DFT results

PdAg in Pmmn, fixed AuAg cell by DFT (PBEsol) => density of states N(E) averaged over approximately E_F ± 0.2 eV 0.643 states/eV per atom, Fermi-surface average of v_F 3.564 10⁵ m/s
Sc2SbS in R3m by r2SCAN meta-GGA => density of states N(E) averaged over approximately E_F ± 0.2 eV 0.641 states/eV per atom, Fermi-surface average of v_F 2.904 10⁵ m/s, Drude plasma energy ħω_p averaged over directions 2.860 eV, unscreened plasma energy in the basal plane 3.228 eV, intraband plasma frequency ω_p (E ∥ c) 1.922 eV, mean ρ_0 × λ over crystal directions 19.42 10⁻¹⁶ Ω m²
LaRu2Cu2C in P4/mmm by DFT-LDA => density of states N(E) averaged over approximately E_F ± 0.2 eV 0.835 states/eV per atom
Na2NiZnO4 in P2/m by r2SCAN meta-GGA => density of states N(E) averaged over approximately E_F ± 0.2 eV 0.266 states/eV per atom
Pt2CuSi in P4/mmm by sX-LDA => density of states N(E) averaged over approximately E_F ± 0.2 eV 0.218 states/eV per atom, Fermi-surface average of v_F 9.556 10⁵ m/s
Ca2Co3Au in R-3m, -1% biaxial strain in the (10-10) plane by DFT-LDA => density of states N(E) averaged over approximately E_F ± 0.2 eV 0.892 states/eV per atom, spin polarisation near the Fermi level -57.68 %, highest spin moment of any atom 1.334 μB
Ca4AlAs in P4/mmm by optB88-vdW => density of states N(E) averaged over approximately E_F ± 0.2 eV 0.497 states/eV per atom
ZrPt8 in I4/mmm, fixed WPt8 cell by r²SCAN+SOC => density of states N(E) averaged over approximately E_F ± 0.2 eV 0.847 states/eV per atom
B2 CoGa in Pm-3m, (111) plane strained biaxially by +3%, remaining dimensions unchanged by GW (G0W0 from PBEsol) => density of states N(E) averaged over approximately E_F ± 0.2 eV 0.780 states/eV per atom, Fermi-surface average of v_F 2.120 10⁵ m/s
W3Ru in Immm by DFT-LDA => density of states N(E) averaged over approximately E_F ± 0.2 eV 0.842 states/eV per atom, Fermi-surface average of v_F 4.235 10⁵ m/s
Ti3Mn in Immm, P = 6 GPa by r2SCAN meta-GGA => density of states N(E) averaged over approximately E_F ± 0.2 eV 0.724 states/eV per atom, Fermi-surface average of v_F 3.131 10⁵ m/s
V2Se3 in R-3c by DFT-LDA (remark: not the ground state; doubtful) => density of states N(E) averaged over approximately E_F ± 0.2 eV 0.844 states/eV per atom
Ca2PdSi in Amm2 by DFT (PBEsol) => density of states N(E) averaged over approximately E_F ± 0.2 eV 0.617 states/eV per atom, Fermi-surface average of v_F 4.058 10⁵ m/s, polycrystalline shear modulus in the Voigt-Reuss-Hill approximation 17.96 GPa, modulus of elasticity (Hill average) 47.94 GPa, Drude plasma energy ħω_p averaged over directions 3.902 eV, mean ρ_0 × λ over crystal directions 17.08 10⁻¹⁶ Ω m²
LiRu2Si in Fm-3m, fixed LiCo2Si cell by r2SCAN meta-GGA => density of states N(E) averaged over approximately E_F ± 0.2 eV 0.710 states/eV per atom, Fermi-surface average of v_F 6.766 10⁵ m/s
Mo4RhPt3 in Amm2 by HSE03+SOC => density of states N(E) averaged over approximately E_F ± 0.2 eV 0.473 states/eV per atom
MgRh2Ga in Fm-3m by DFT (PBEsol) => density of states N(E) averaged over approximately E_F ± 0.2 eV 0.291 states/eV per atom, Fermi-surface average of v_F 7.736 10⁵ m/s, Drude plasma energy ħω_p averaged over directions 5.894 eV, mean ρ_0 × λ over crystal directions 11.53 10⁻¹⁶ Ω m²
RuCu3 in Pmmm by DFT-LDA => density of states N(E) averaged over approximately E_F ± 0.2 eV 0.736 states/eV per atom, Fermi-surface average of v_F 3.981 10⁵ m/s
CoCu2In2 in P3m1, P = 4 GPa by DFT-LDA => density of states N(E) averaged over approximately E_F ± 0.2 eV 0.714 states/eV per atom
CeScSi in I4/mmm, -1% biaxial strain in the (001) plane by HSE06 hybrid DFT => density of states N(E) averaged over approximately E_F ± 0.2 eV 0.313 states/eV per atom, spin polarisation near the Fermi level 54.18 %, highest spin moment of any atom 1.238 μB [lab value: unstrained CeScSi (P-1): ordered moment = 1.51 μB (for Ce, 1.5 K, neutron powder diffraction)]
Lu2ZrN3 in P-3m1, on the lattice of Y2ZrN3 by mBEEF => density of states N(E) averaged over approximately E_F ± 0.2 eV 0.175 states/eV per atom
Ir4Cu3 in R3 by HSE06 hybrid DFT => density of states N(E) averaged over approximately E_F ± 0.2 eV 0.676 states/eV per atom, polycrystalline shear modulus in the Voigt-Reuss-Hill approximation 109.8 GPa, modulus of elasticity (Hill average) 289.0 GPa, elastic stiffness coefficient c11 459.7 GPa, elastic stiffness coefficient c12 193.9 GPa, elastic stiffness coefficient c13 162.7 GPa
Ti4CoCu3 in P4mm by DFT (PBEsol) => density of states N(E) averaged over approximately E_F ± 0.2 eV 0.796 states/eV per atom, polycrystalline shear modulus in the Voigt-Reuss-Hill approximation 61.67 GPa, modulus of elasticity (Hill average) 162.9 GPa, elastic stiffness coefficient c11 249.0 GPa, elastic stiffness coefficient c12 79.22 GPa, elastic stiffness coefficient c13 129.1 GPa
Nb2Mn3Sn in R-3m, fixed Nb2Mn3Ge cell by HISS => density of states N(E) averaged over approximately E_F ± 0.2 eV 0.391 states/eV per atom, spin polarisation near the Fermi level -14.35 %, highest spin moment of any atom 4.149 μB
AlSe (aluminum monoselenide) in Fm-3m, fixed InSe cell by OFR2 => density of states N(E) averaged over approximately E_F ± 0.2 eV 0.545 states/eV per atom, Fermi-surface average of v_F 7.320 10⁵ m/s